First-principles data

Compound, Symmetry, System, Theory, V/N [Å^3/atom], measured
AuSr₂P, Fm3̄m, -, r2SCAN+D3(BJ), 26.0, -
Y₂N, P3̄m1, -, HSE06, 21.1, -
PbCd₄S₄Se, R3m, -, r2SCAN, 27.8, -
Bi₂Sn₂Te₅, P3̄m1, -, LDA, 32.0, -
K₂N₃I, P4/mbm, -, PBEsol, 23.1, -
Ca₂K₃F₇, I4/mmm, -, r2SCAN+D3(BJ)-ATM, 17.7, -
HfZrO4, P-4m2, at 2.5 GPa, vdW-DF3-opt2, 11.0, -
Al₃CuTi, P3m1, -, optB88-vdW, 16.9, -
Cu₃V, I4/mmm, -, PBEsol, 11.8, -
SnHf₃, Pm3̄n, -, SCAN+rVV10, 20.9, -
NiZr₂La, P4/mmm, -, r2SCAN, 21.9, -
In3As2Sb, Pmn21, -, PBEsol, 30.2, -
CN, Pnnm, -, r2SCAN, 6.1, -
SBr, Aea2, -, HSE06+D3, 33.4, volume = 30.02 Å³/atom (diffraction)
BaSiP₂O₈, C2/m, -, r2SCAN+D4, 12.4, -
VCdCu₂S₂Se₂, Fmm2, -, PBEsol, 20.5, -
In₅N₃As₂, C2, -, r2SCAN+SOC, 19.8, -
BiCsN, C2/m, +2% isotropic strain within the (010) plane, PBEsol, 37.1, -
Fe₃Ru₃Ti₂HfGe₃, Imm2, -, vdW-DF2, 14.5, -
Sc₂HgSe₂Te₂, C2, +1.5% isotropic strain within the (001) plane, N12, 33.5, -
HfSr₂S₄, I4/mmm, -, AM05, 25.4, -
SrMg2H6, P4/mmm, -, r2SCAN, 12.7, -
Al₃InAsBi₃, Pmm2, -, HSE06, 31.0, -
SiGe, P6₃mc, -, PET-OMat-S (machine-learned potential), 22.0, -